Computed values

## CsCu2Cl2I [P21/m], neutral I interstitial, 24-atom cell, from the pure elements
r2SCAN+D3(BJ) results
remark: doubtful: it includes the strain energy of another functional's geometry
defect formation energy: 0.91 eV

## In6GaAlN8 [P3m1], neutral N vacancy (site 3 of 4), 32-atom cell
r²SCAN results
mean outward shift of the defect site's first shell of neighbours: -0.036 Å
largest shift of a host atom: 0.160 Å

## Si3C [Cmcm, No. 63], neutral V_C center, supercell size: 32 atoms, chemical potential limit: C-rich
r²SCAN results
defect formation energy: 1.13 eV

## Ta2Si [I4/mcm]
PET-OMAD-S (machine-learned potential) results
volume: 15.8 Å³/atom

## W2Ti3V3Si8 [Pmm2, No. 25], Mn_W center (next to 6 Si, 2 Ti and 4 W), on 1 of 4 sublattice sites
PET-OMat-S (machine-learned potential) results
substitution energy: -0.45 eV

## Ti2SnO6 [P-31m]
GGA-PBEsol results
mean electron mass: 0.77 m_e

## Co3NiB4 [Cm]
optPBE-vdW results
density of states within about 0.4 eV of the Fermi level: 0.465 states/eV per atom
energy of mixing from CoB and NiB in the Cmcm structure: -3.785 meV/atom

## TaNb2Mo3 [Cmmm, No. 65], (010) surface plane, thickness t = 9.2 Å
BLYP results
theoretical band gap: 0.00 eV

## BaTiSe3 (barium titanium selenide) [P3m1, No. 156], (11-20) surface plane, thickness t = 9.0 Å
LDA results
theoretical band gap: 0.78 eV
measured: bulk BaTiSe3 (P31c): band gap = 0.2 eV (lowest absorption edge in polarised infrared transmission)

## Co2Pd3Ni2 [R3m, No. 160]
GGA-PBEsol results
lowest optical phonon at the zone centre (negative if imaginary): 54.39 cm⁻¹

## MgBi2O4 [C2/m, No. 12], (010) surface plane, thickness t = 5.0 Å
r²SCAN results
electron affinity: 3.30 eV

## MgV6P4 [P-6m2, No. 187], Se_P center (6-fold site), on 1 of 12 sublattice sites
HSE results
density of states within about 0.4 eV of the Fermi level: 0.559 states/eV per atom

## YCuS2 [P212121, No. 19], Sb_S center (site 1 of 2), on 1 of 16 sublattice sites
r²SCAN results
lattice constant a: 4.237 Å
lattice constant b: 6.072 Å
lattice constant c: 12.71 Å
mean distance from the doped site to its 5 nearest neighbours: 2.792 Å
change in volume per atom: 2.018 %

## Ti2As, (001) thin film, about 14 Å thick, with vanadium in place of the outermost titanium
GGA-PBEsol results
mean distance to the nearest neighbour: 2.581 Å
height between the outermost atoms: 11.24 Å
distance from a replaced site to the nearest atom of the rest of the film: 2.570 Å

## Sr2Ca2SbBiO [I4mm]
GGA-PBEsol results
bulk modulus: 47 GPa

## Ba2Si3O8 (dibarium trisilicate) [P21/c, No. 14], (001) surface plane, thickness t = 13.9 Å
LDA results
ionization energy: 3.59 eV

## SrFe2O6 [P-31m, No. 162]
r²SCAN results
elastic constant C33: 140.2 GPa
elastic constant C44: 45.16 GPa
largest spin moment on one atom: 2.470 μB
Poisson's ratio (Hill average): 0.311
longitudinal speed of sound in a polycrystal: 6.436 km/s
transverse speed of sound in a polycrystal: 3.373 km/s

## GaAl2BAs4 [R3m, No. 160], neutral Al_As center (next to 1 Al and 3 B), 32-atom supercell, referenced to the pure elements
r²SCAN results
defect formation energy: 1.74 eV

## LaIrIn2 [Cmcm]
GGA-PBEsol results
volume: 22.7 Å³/atom

## SrPdAs [P63/mmc, No. 194]
r²SCAN results
remark: doubtful: it includes the strain energy of another functional's geometry
energy of formation: -1.08 eV/atom

## Sn4S4Se3Te [Pm], neutral Li interstitial, 24-atom cell
HSEsol results
density of states within about 0.4 eV of the Fermi level: 0.146 states/eV per atom

## Mg2Y3Au3Zn [Amm2], (010) surface, 6.5 Å film
r²SCAN results
work function: 3.25 eV

## ZnAlPS [R3m], (11-20) surface, 9.6 Å film
HSE results
theoretical band gap: 2.56 eV

## Ti3Te2 [I4/mmm, No. 139]
PET-MAD-S 1.6 (machine-learned potential) results
remark: doubtful: it includes the strain energy of another functional's geometry
energy of formation: -0.64 eV/atom

## GdPt2Si2 [P4/nmm, No. 129], Co_Pt center (5-fold site), dopant: Co, 25%
HISS results
largest spin moment on one atom: 7.121 μB

## Pb4SeTeS2 [Cmmm]
GGA-PBEsol results
volume: 28.3 Å³/atom

## C14 TiCr2 [P63/mmc], (10-10) surface, 8.4 Å film
r²SCAN results
mean distance to the nearest neighbour: 2.457 Å
distance between the film's outermost nuclei: 6.800 Å
shortest distance between two atoms: 2.214 Å

## Rh6BSn4 [P63/mmc, No. 194], P_B center, on 1 of 4 sublattice sites
HSE results
density of states within about 0.4 eV of the Fermi level: 0.190 states/eV per atom

## Fr3IrF6 [Fm-3m, No. 225], (110) surface plane, thickness t = 13.6 Å
r²SCAN results
remark: doubtful: the cells may differ in a second way, such as a distortion that only some of them made, so their differences needn't come from the stated change
ionization energy: 3.56 eV

## GdCu4In [F-43m, No. 216], neutral V_In center, 24-atom host supercell
PBEsol+SOC results
remark: doubtful
net spin moment of the cell: 28.65 μB
largest spin moment on one atom: 6.782 μB
largest orbital moment on one atom, in size: 0.044 μB

## CaNiCN [P4/nmm], (100) surface, 6.8 Å film
r²SCAN results
theoretical band gap: 0.00 eV

## ZrSnPtSeS5 [Cm, No. 8]
HSE results
remark: doubtful: it includes the strain energy of another functional's geometry
energy of mixing from ZrSnPtS6 and ZrSnPtSe6 in the Cm structure: -3.222 meV/atom